[PBE] NbMoO5 in Amm2, uniaxially strained by -1.5% along [001], zero transverse strain: net moment = 0.1 μB per atom
[PBE] LuIn3 in Pm-3m: mean distance to the nearest neighbour = 3.261 Å, lattice constant a = 4.612 Å, mean distance from the In site to its 12 nearest neighbours = 3.261 Å [expt.: a = 4.553 Å (diffraction)]
[PBEsol] W2Mo3 in R-3m, at 2.5 GPa: volume = 16 Å³ per atom
[r2SCAN] Na2SiO3 in Cmc2_1 (remark: doubtful: it includes the strain energy of another functional's geometry): energy of formation = -2.6 eV per atom [expt.: formation enthalpy -1554.9 kJ/mol (298 K)]
[HSE06@PBE] GaAlNP in Pmc21, -1.5% biaxial strain in the (001) plane: calculated smallest direct gap = 1.110 eV
[MACE-MPA-0 (machine-learned potential)] ErPt5 in P6/mmm, uniaxial [11-20] strain of -0.8%: energy relative to the unstrained cell = 0.698 meV/atom, uniaxial stress, positive in tension = -1.546 GPa
[LDA] CsCl-type CoAl, (001) plane strained biaxially by -0.5% (remark: without LO-TO splitting): top optical phonon = 354 cm⁻¹
[PBEsol] Co3Cu4Al5 in Cmm2: density of states within about 0.4 eV of the Fermi level = 0.550 states/eV per atom, spin polarisation near the Fermi level = -25.89 %, largest spin moment on one atom = 1.244 μB
[AM05] Ag3VO4 in I-42m, external pressure of 4 GPa: calculated band gap = 0.5 eV
[rev-vdW-DF2] NbWS4 in P-6m2, (0001) plane strained biaxially by -0.8%: density of states within about 0.2 eV of the Fermi level = 0.426 states/eV per atom, energy relative to the unstrained cell = 2.154 meV/atom, mean in-plane stress, positive in tension = -2.188 GPa
[PET-OMAD-S (machine-learned potential)] ZrTi6N7 in C2/m: lowest optical phonon at the zone centre (negative if imaginary) = 176.4 cm⁻¹
[PET-OMAD-S (machine-learned potential)] Sc2AlN3 in C2/m (remark: without LO-TO splitting): top optical phonon = 669 cm⁻¹